Simulation summary

| Formula | Symmetry | System | measured | Theory | Result |
|---|---|---|---|---|---|
| Cs2F6FeTl | #225 | - | - | r2SCAN+rVV10 | formation enthalpy -2.8 eV per atom |
| MgMo2O6Ti | #44 | - | - | r2SCAN+U | max. atomic moment 1.62 Bohr magnetons; J_s 0.00 T; E(lowest non-FM order) − E(FM) -31 meV per magnetic atom |
| Ca2NaPb2Y | #115 | - | - | DFT-HSE06 | theoretical band gap 0.8 eV |
| IrMn4Pt3 | #139 | - | - | DFT-PBE | max. atomic moment 3.51 Bohr magnetons; J_s 0.00 T; magnitude of the spin polarization at the Fermi level 0.0 %; E(lowest non-FM order) − E(FM) -349 meV per magnetic atom |
| BrCl7P2 | #4 | - | - | r2SCAN+D4 | formation enthalpy -0.7 eV per atom |
| Be3CrO5H | P-3m1 | - | - | r2SCAN+rVV10 | formation enthalpy -2.6 eV per atom |
| Cs2F6NaNi | #12 | - | - | r2SCAN+U | max. atomic moment 0.92 Bohr magnetons; J_s 0.07 T |
| BI3Li4O2 | #1 | - | - | DFT-PBE | mean atomic volume 27 Å^3/atom |
| Pt2V | #63 | - | - | DFT-r2SCAN | calculated density 16.81 g/cm³; energy relative to competing phases 15 meV/atom; DOS at the Fermi level 0.55 per eV per atom |
| CaNaSb | #216 | - | - | DFT-r2SCAN | formation enthalpy -1.0 eV per atom |
| ScHf3N5 | Cm | - | - | r2SCAN+rVV10 | calculated density 9.45 g/cm³; energy relative to competing phases 52 meV/atom; cohesive energy 7.36 eV per atom |
| Ti2Nb3Rh3C | P63/mcm | - | - | DFT-r2SCAN | calculated density 8.69 g/cm³; cohesive energy 6.40 eV per atom; DOS at the Fermi level 0.85 per eV per atom |
| Ti3Fe4Ge4 | Immm | double counting: fixed, kelvin: 600 | - | PBEsol+DMFT at 600 K with a fixed double counting, paramagnetic | DMFT bandgap E_g in the PM phase 0.0 eV; effective mass enhancement from dynamical mean-field theory 2.6; electronic specific heat coefficient γ per formula unit from dynamical mean-field theory 122.8 mJ/(mol K²); max. long-lived local moment m_z (DMFT, PM phase) 1.1 Bohr magnetons; highest DMFT-calculated instantaneous local moment along the quantization axis 1.99 Bohr magnetons |
| BeN2Zr | #62 | - | - | DFT-r2SCAN | formation enthalpy -1.5 eV per atom |
| KSbO3-type Bi3Cr3O11 | - | - | - | r2SCAN+U | theoretical band gap 0.0 eV |
| LiCdAlF6 | R-3 | - | - | r2SCAN+rVV10 | formation enthalpy -3.2 eV per atom |
| CsIF8 | I4mm | - | - | DFT-r2SCAN | net spin moment 0.0 μB/atom |
| Na7SnAs | P3m1 | - | - | DFT-PBE | calculated density 2.46 g/cm³; energy relative to competing phases 60 meV/atom; cohesive energy 1.74 eV per atom; DOS at the Fermi level 0.21 per eV per atom |
| layered perovskite K2La2O10Ti3 | - | - | band gap 3.5 eV | DFT-HSE06 | theoretical band gap 3.6 eV |
| CsFe2O4 | #190 | - | - | DFT-r2SCAN | max. atomic moment 3.12 Bohr magnetons; J_s 0.00 T; E(lowest non-FM order) − E(FM) -319 meV per magnetic atom |
| LiN3Ti2 | #12 | - | - | TASK | theoretical band gap 0.3 eV |
| Au2Ge2Sr | #139 | - | - | DFT-PBE | formation enthalpy -0.5 eV per atom |
| vanadium(IV) oxyfluoride (VOF2) | #99 | - | - | HSE06+D3 | formation enthalpy -2.9 eV per atom |
| β-lithium orthophosphate | #31 | - | volume 9.72 Å³/atom (diffraction) | DFT-HSE06 | mean atomic volume 10 Å^3/atom |